HSEsol gives TiMo3N4 in P-6m2 a theoretical Eg of 0.00 eV. HSE06@PBE gives Zn4Te2SeS in P-42m a theoretical Eg of 1.86 eV. WC predicts that rhombohedral ordered InGa₀.₅Al₀.₅O₃ in R3 has a theoretical Eg of 2.38 eV. PBEsol gives trigonal ordered Sc₀.₅Ga₀.₂₅Al₀.₂₅N in P3m1 a theoretical Eg of 2.71 eV. HSE06@PBE predicts that rhombohedral GaAlO₃ in R3m has a theoretical Eg of 4.68 eV. In the lab, GaAlO3 (alloy, R-3c) shows a band gap of 6.45 eV (film, XPS energy-loss onset). LDA gives the (100) surface of Pd2SnGe in Pmn21 (5.4 Å film) a theoretical Eg of 0.00 eV. HSEsol predicts that the (112̄0) anti-CdCl2-type Cs₂O surface in R3̄m (8.2 Å thick) has a theoretical Eg of 1.65 eV. Experimentally, bulk Cs2O (R-3m) has a band gap of 2.0 eV. rev-vdW-DF2 gives the (112̄0) rhombohedral HfNbCN surface in R3m (9.4 Å thick) a theoretical Eg of 0.00 eV. GW (G0W0 from PBEsol) predicts that c-Si has a theoretical Eg of 1.04 eV. As measured, Si (Fd-3m) has a band gap of 1.11 eV (cubic). HSE06@PBE predicts that the (100) orthorhombic Bi₂Se₃ surface in Pnma (5.8 Å thick) has a theoretical Eg of 1.50 eV. Measurements on bulk Bi2Se3 (tetradymite type, R-3m) find a band gap of 0.28 eV. HSE06 gives a (110) film of AlSb (about 8 Å thick, with Bi for the outermost Sb) a theoretical Eg of 0.00 eV. B3LYP+D3(BJ)-ATM predicts that the (0001) ilmenite-type LiNbO₃ surface in R3̄ (18.9 Å thick) has a theoretical Eg of 5.85 eV. Experimentally, bulk LiNbO3 (R3c) has a band gap of 4.0 eV (approximate value). r²SCAN+rVV10 predicts that a two-dimensional crystal of monoclinic SnSSe in C2/m (2 monolayers) has a theoretical Eg of 1.16 eV. As measured, SnSSe (alloy, P-3m1) has a band gap of 1.59 eV (nanostructure, diffuse reflectance). PBE+rVV10L predicts that the (110) surface of InAlN2 in I-42d (8.3 Å film) has a theoretical Eg of 0.89 eV. When Al0.5In0.5N (alloy, wurtzite, P63mc) is measured, the optical gap is 2.56 eV (film, sputtered on sapphire, degenerate n-type 10^20-10^21 cm-3, Burstein-Moss shifted). HSE06@PBE gives tetragonal ordered Cs₀.₅K₀.₅HF₂ in I422 a theoretical Eg of 8.67 eV. HSE06+D3(BJ) gives ferroelectric LiTaO₃ in R3c a theoretical Eg of 5.38 eV. When it is measured, the band gap is 4.6 eV. HSEsol gives SnGeC2 in R3m a theoretical Eg of 1.93 eV. TPSS gives a sheet of HfS2 a theoretical Eg of 1.26 eV. PBEsol predicts that the (111) vacancy-ordered double perovskite Rb₂TeCl₆ surface (18.3 Å thick) has a theoretical Eg of 2.65 eV. In experiments on bulk Rb2TeCl6 (Fm-3m), the optical gap is 2.38 eV (300 K, diffuse reflectance). PBE gives the (100) tetragonal SrAuSi₃ surface in I4mm (4.5 Å thick) a theoretical Eg of 0.00 eV. In the lab, bulk SrAuSi3 (I4mm) shows a band gap of 0 eV (a metal, no gap). PBE gives the (110) half-Heusler TiCoSb surface in F4̄3m (10.4 Å thick) a theoretical Eg of 0.21 eV. HSE06 predicts that the (112̄0) rhombohedral PbSnTe₂ surface in R3̄m (9.2 Å thick) has a theoretical Eg of 1.18 eV. HSEsol gives the (101̄0) hexagonal ZnTe surface in P6₃mc (11.3 Å thick) a theoretical Eg of 2.37 eV. Experiment gives ZnTe (P63mc) a band gap of 2.3 eV (nanostructure, micro-photoluminescence of single nanowires at room temperature). HSE06@PBE gives the (110) tetragonal ordered Ba₀.₅Sr₀.₅O surface in P4/mmm (5.4 Å thick) a theoretical Eg of 3.00 eV.